Simulation summary

Compound  Symmetry  Case  Functional  Remark  Result  observed
CsBaI3  Pm-3m  -  SevenNet-0+D3(BJ) (machine-learned potential)  -  min. optical phonon freq. at Γ (imag. as negative) 10.43 cm^-1  -
Bi3SbTe6  C2/m  -  PET-OMat-S+D3(BJ) (machine-learned potential)  -  bulk modulus B 38 GPa  -
PdMoTe4  P-3m1  under 0.5 GPa pressure  rev-vdW-DF2  -  unit-cell parameter a 3.827 Å; unit-cell edge length c 11.85 Å; ρ 7.874 g cm⁻³; average nearest-neighbor distance ⟨dNN⟩ 2.723 Å; shortest Mo–neighbor distance in the first coordination shell 2.774 Å; longest Mo bond length in the first coordination shell 2.774 Å  -
TiCo2PtSi4  Pm  ε_[100] = -1%, uniaxial  PET-OMat-S (machine-learned potential)  -  total energy per atom referenced to zero strain 0.480 meV per atom; axial stress under uniaxial loading (tensile positive) -1.099 GPa  -
copper(III) oxide  Pn-3m  -  PBE  -  mean density of states in a window of roughly ±0.2 eV centred on EF 0.852 states/eV per atom  -
ScAlNb2O8  C222  +1.2% biaxial strain in the (010) plane  r2SCAN  doubtful  directionally averaged hole effective mass (harmonic mean) 2.986 m_e  -
HfZrTi2Se8  Pmm2  -  PBEsol  -  atomic volume 23.4 Å3/atom  -
IrCu  P6_3/mmc  -  r2SCAN  -  mean density of states in a window of roughly ±0.2 eV centred on EF 1.165 states/eV per atom; average band velocity magnitude at EF 3.159 10⁵ m/s  -
Li4Cu2GeSb  P-4m2  -  MACE-MPA-0 (machine-learned potential)  -  atomic volume 14.6 Å3/atom  -
cadmium sulfide  F-43m  keeping the CdSe lattice  r2SCAN  -  bulk modulus B 32 GPa  unstrained CdS (P63mc): bulk modulus 64.3 GPa
Ba2ScTaO6  P4/mmm  -  SevenNet-0 (machine-learned potential)  -  E_f -3.18 eV atom⁻¹  -
NiGeAs  F-43m  -  SevenNet-0 (machine-learned potential)  -  bulk modulus B 114 GPa  -
molybdenum mononitride  P6_3/mmc  +3% equibiaxial strain in (0001), other strain components zero  AM05  -  mean density of states in a window of roughly ±0.2 eV centred on EF 0.441 states/eV per atom  -
NiAg  R-3m  +1% uniaxial strain along [0001]  PBEsol  without LO-TO splitting  maximum zone-center phonon frequency (no LO-TO splitting) 241 cm^-1  -
rock-salt LiCl  Fm-3m  -1% biaxial strain in the (001) plane  PBEsol  -  total (electronic + ionic) dielectric constant 11.2  unstrained LiCl (Fm-3m): static permittivity 12 (table mostly at 300 K)
KInS2  R-3m  -  PBE  -  me* 0.22 m_e  -
hexagonal gallium nitride  -  (0001) in-plane biaxial strain of +1%  PBEsol  -  me* 0.16 m_e  unstrained GaN (P63mc): electron mass 0.22 m_e (300 K, experimental literature value)
PbHg6S7  R3m  -  LDA  -  E_f -0.44 eV atom⁻¹  -
NiCo2Sn2  P3m1  -  LDA  -  E_f -0.11 eV atom⁻¹  -
TiGeO4  Cmmm  (001) in-plane biaxial strain of +0.8%  B3LYP  -  calculated E_gap 3.09 eV  -
18H-SiC  P3m1  +2% biaxial strain in the (11-20) plane  PBEsol  -  perpendicular strain ε⊥ along the (11-20) normal -0.597 %  -
YRu2Si2  I4/mmm  -  r2SCAN  -  mean density of states in a window of roughly ±0.2 eV centred on EF 0.450 states/eV per atom  -
MnFe2PtNi12  R-3m  -  PBEsol  -  E_f -0.07 eV atom⁻¹  -
Cr3Co3Ir2  P-6m2  -  PBE  -  mean density of states in a window of roughly ±0.2 eV centred on EF 1.019 states/eV per atom  -
WMo2TaTe8  Pm  -  LDA  doubtful: it includes the strain energy of another functional's geometry  E_f -0.22 eV atom⁻¹  -
Y3ScO6  R3  +1% equibiaxial strain in (10-10), other strain components zero  PET-OMAD-S (machine-learned potential)  -  total energy per atom referenced to zero strain 2.788 meV per atom; mean biaxial stress (tension positive) 3.240 GPa  -
HfZr2S6  -  two-dimensional crystal, εyy = +3%, other strain components zero, y in-plane and ⊥ shortest lattice vector  PBEsol  -  total energy per atom referenced to zero strain 7.882 meV per atom; 2D uniaxial stress σ (positive in tension) 2.246 N/m  -
RbAlSiO4  P6_3  keeping the KAlSiO4 lattice  LDA  -  calculated E_gap 4.54 eV  -
lanthanum ferrite  Pm-3m  -  PBEsol  -  atomic volume 11.1 Å3/atom  LaFeO3 (Pnma): volume 12.14 Å³/atom (275 K, diffraction)
Ga5InSb6  P3m1  -  PET-MAD-S 1.6 (machine-learned potential)  -  min. optical phonon freq. at Γ (imag. as negative) 26.90 cm^-1  -
Co6Zn2BN  P4/mmm  -  MACE-MPA-0 (machine-learned potential)  -  E_f -0.06 eV atom⁻¹  -
Pb6S5Se  P-6m2  -  PBEsol  without LO-TO splitting  maximum zone-center phonon frequency (no LO-TO splitting) 229 cm^-1  -